Calculated properties

BaIn2O4 in P2_1/c, no. 14 | vdW-DF2 | lattice constant a 10.719 Å | lattice constant b 6.027 Å | lattice constant c 14.935 Å | cell angle β 109.93 degrees
jalpaite Ag3CuS2 | r2SCAN | lattice constant a 8.579 Å | lattice constant c 11.990 Å [observed: a = 8.648 Å (jalpaite, tetragonal I4_1/amd)]
TaCl4 in C2/m, no. 12 | r2SCAN+rVV10 | lattice constant a 11.755 Å | lattice constant b 6.752 Å | lattice constant c 8.177 Å | cell angle β 131.78 degrees [observed: a = 11.898, b = 6.775, c = 8.145 Å (diffraction cell quoted from ICSD 402406, on the paper's own axes)]
anglesite (PbSO4) | r2SCAN | lattice constant a 8.455 Å | lattice constant b 5.417 Å | lattice constant c 6.983 Å [observed: a = 8.48 Å (synchrotron powder XRD, on the paper's own axes)]
thenardite-type Ag2SO4 | rev-vdW-DF2 | lattice constant a 5.563 Å | lattice constant b 11.182 Å | lattice constant c 12.478 Å [observed: a = 5.82 Å (oF56, on the paper's own axes)]
CuNb3O8 in P2_1/c, no. 14 | optB86b-vdW | lattice constant a 7.528 Å | lattice constant b 5.067 Å | lattice constant c 15.306 Å | cell angle β 107.28 degrees [observed: a = 7.536 Å (powder X-ray diffraction, on the paper's own axes)]
half-Heusler HfPdSn | PBE+D3 | lattice constant a 6.302 Å [observed: a = 6.299 Å (diffraction)]
Eu3Sb4S9 in Pnma, no. 62 | r2SCAN0 | lattice constant a 16.562 Å | lattice constant b 3.955 Å | lattice constant c 24.262 Å [observed: a = 16.495, b = 4.031, c = 23.843 Å (diffraction, on the paper's own axes)]
Zr3Al in Pm-3m | revTPSS | lattice constant a 4.348 Å [observed: a = 4.373 Å (L1_2)]
ZnB12O14(OH)10 in P2_1/c, no. 14 | B3LYP | lattice constant a 11.764 Å | lattice constant b 8.663 Å | lattice constant c 8.787 Å | cell angle β 102.10 degrees
Bi2CdS4 in C2/m, no. 12 | optB86b-vdW | lattice constant a 13.119 Å | lattice constant b 3.996 Å | lattice constant c 14.598 Å | cell angle β 116.51 degrees [observed: a = 13.12, b = 3.986, c = 14.623 Å (single crystal, 296.2 K, single-crystal X-ray diffraction, on the paper's own axes)]
K2Mn(SO4)2·2H2O in P-1, no. 2 | PBE0 | lattice constant a 6.604 Å | lattice constant b 7.479 Å | lattice constant c 10.748 Å | cell angle α 72.67 degrees | cell angle β 73.81 degrees | cell angle γ 68.96 degrees
Fe2TiO4 in Imma | vdW-DF3-opt2 | lattice constant a 5.808 Å | lattice constant b 5.987 Å | lattice constant c 8.482 Å
GaF3 in R-3c, no. 167 | OFR2 | lattice constant a 4.898 Å | lattice constant c 13.138 Å [observed: a = 5.012, c = 12.99 Å (293 K, diffraction)]
cubic Laves phase LuAl2 in Fd-3m | revPBE | lattice constant a 7.796 Å [observed: a = 7.742 Å (powder XRD)]
CeNi2Al3 in P6/mmm, no. 191 | rev-vdW-DF2 | lattice constant a 5.266 Å | lattice constant c 4.022 Å [observed: a = 5.28, c = 4.04 Å (CaCu5 type superstructure)]